At the r2SCAN+D4 level, H2Cl2O5 (space group Cm) shows a density of 2.06 g/cm³ and a formation energy ΔE_cp relative to the most competing phases of 169 meV per atom.
At the r2SCAN meta-GGA level, tetragonal GdCuF6 (space group I4/m, No. 87) shows a heat of formation of -2.96 eV/atom.
According to DFT (PBEsol), orthorhombic FePd2Se2 (space group Ibam, No. 72) has a maximum magnetic moment on an individual atom of 0.71 μ_B, a μ_0M_s of 0.00 T, an absolute value of the spin polarization at E_F of 0.0 % and an energy gain of the FM state over the most stable alternative spin configuration of -7 meV per magnetic atom.
At the r2SCAN meta-GGA level, tetragonal YNi2B3 (space group I4/mmm, No. 139) shows a shear modulus of elasticity of 51 GPa and a Young's modulus (Y) of 139 GPa.
According to r2SCAN+rVV10, cubic Ti2TaMo (space group F-43m, No. 216) (no spin) has a density of 9.34 g/cm³, an E_coh of 6.05 eV/atom and a D(E_F) of 1.81 per eV per atom.
According to r2SCAN meta-GGA, rhombohedral Th2Ni3S2 (space group R-3m, No. 166) has a heat of formation of -1.01 eV/atom.
At the r2SCAN+U level, rhombohedral Mn2CrTaO6 (space group R3, No. 146) shows a magnetic moment of 0.00 Bohr magnetons per atom.
According to r2SCAN+rVV10, Zr2NbBr6 (space group P-1) (no spin) has a density of 5.23 g/cm³ and an E_coh of 4.39 eV/atom.
According to r2SCAN+rVV10, triclinic La6PdI10 (space group P-1, No. 2) has a magnetic moment of 0.00 Bohr magnetons per atom.
According to r2SCAN meta-GGA, Th3Fe3Sb4 (space group I-43d) has a maximum magnetic moment on an individual atom of 2.20 μ_B, a μ_0M_s of 0.30 T, an absolute value of the spin polarization at E_F of 100 % and an energy gain of the FM state over the most stable alternative spin configuration of 32 meV per magnetic atom.
At the HSEsol level, cubic ordered Mg0.75Zn0.25Se (space group P-43m, No. 215) shows a magnetic moment of 0.00 Bohr magnetons per atom.
At the HSE06 hybrid DFT level, tetragonal BiScO2Br2 (space group P4mm, No. 99) shows a calculated minimum direct band gap of 4.00 eV.
At the PBE, unrelaxed level, monoclinic Ba4Fe4O9F2 (space group C2, No. 5) shows a PBE average altermagnetic splitting of 0.062 eV, a maximum altermagnetic spin splitting (PBE) of 0.30 eV and a maximum local magnetic moment (PBE) of 3.39 μ_B.
As measured, RbF (Fm-3m) has a band gap of 10.4 eV. According to HSE06 hybrid DFT, tetragonal RbF (space group I41md, No. 109) has a calculated energy band gap of 7.65 eV.
Measurements on Ce3Ni2Sn7 (Cmmm) find a volume of 23.71 Å³/atom (diffraction). According to r2SCAN meta-GGA, orthorhombic Ce3Ni2Sn7 (space group Cmmm, No. 65) has a V/N of 24.2 Å³ per atom.
According to r2SCAN meta-GGA, monoclinic ordered Rb0.5Na0.5GaH2 (space group P21/m, No. 11) has a heat of formation of -0.25 eV/atom.